Q: What does r2SCAN meta-GGA give for Nb5B6 (Cmmm) (+1.5% uniaxial strain along [010])?
A: The lattice constant a is 3.147 Å, the lattice constant b is 23.14 Å, the lattice constant c is 3.291 Å, the density is 7.338 g/cm³, the mean distance to the nearest neighbour is 2.104 Å and the shortest distance from B to its first shell of neighbours is 1.834 Å.

When C6H8O2 (C2/c) is measured, a = 20.01, b = 4.02, c = 15.82 Å (X-ray rotation and precession photographs, on the paper's own axes).
Task: estimate the r2SCAN+D3(BJ) result for C6H8O2 (C2/c).
Answer: lattice constant a 19.50 Å, density 1.330 g/cm³, mean distance to the nearest neighbour 1.097 Å, β of the conventional cell 101.2 °, shortest distance from H to its first shell of neighbours 1.013 Å and longest distance from H to its first shell of neighbours 1.093 Å

Q: What does HSE06 hybrid DFT give for Ag3TaSSe3 (R3m)?
A: The lattice constant a is 8.750 Å, the lattice constant c is 11.09 Å, the density is 5.241 g/cm³, the mean distance to the nearest neighbour is 2.454 Å, the shortest distance from Se to its first shell of neighbours is 2.454 Å and the longest distance from Se to its first shell of neighbours is 2.665 Å.

When AsSe (P21/c) is measured, a = 6.73 Å (single crystal, single-crystal X-ray diffraction, on the paper's own axes) and the density is 4.811 g/cm³ (monoclinic).
Task: estimate the r2SCAN+D3(BJ) result for monoclinic arsenic monoselenide (AsSe) (P2_1/c, No. 14).
Answer: lattice constant a 6.747 Å, lattice constant b 13.86 Å, lattice constant c 10.01 Å, density 4.768 g/cm³, mean distance to the nearest neighbour 2.385 Å and β of the conventional cell 113.6 °

In experiments on unstrained DyCu2Si2 (ThCr2Si2 type, I4/mmm), a = 3.965, c = 9.962 Å (powder, 300 K, X-ray diffraction).
Q: What does DFT (PBEsol) give for tetragonal DyCu2Si2 (I4/mmm, No. 139) (-1% [001] uniaxial strain)?
A: The lattice constant a is 3.938 Å, the lattice constant c is 9.834 Å, the density is 7.530 g/cm³, the mean distance to the nearest neighbour is 2.477 Å, the shortest distance from Cu to its first shell of neighbours is 2.357 Å and the longest distance from Cu to its first shell of neighbours is 2.357 Å.

Task: estimate the r2SCAN+D3(BJ) result for triclinic VS3 (P-1, No. 2).
Answer: lattice constant a 3.334 Å, lattice constant b 4.845 Å, lattice constant c 8.814 Å, density 3.461 g/cm³ and mean distance to the nearest neighbour 2.195 Å

Q: What does r2SCAN meta-GGA give for tetragonal MgHgPb2As4 (I-4, No. 82)?
A: The lattice constant a is 6.194 Å, the lattice constant c is 12.37 Å, the density is 6.569 g/cm³, the mean distance to the nearest neighbour is 2.652 Å, the shortest distance from As to its first shell of neighbours is 2.621 Å and the longest distance from As to its first shell of neighbours is 2.724 Å.

Q: What does DFT (PBEsol) give for FeNi5 (Cmmm)?
A: The lattice constant a is 3.480 Å, the lattice constant b is 10.38 Å, the lattice constant c is 3.491 Å, the density is 9.199 g/cm³ and the mean distance to the nearest neighbour is 2.442 Å.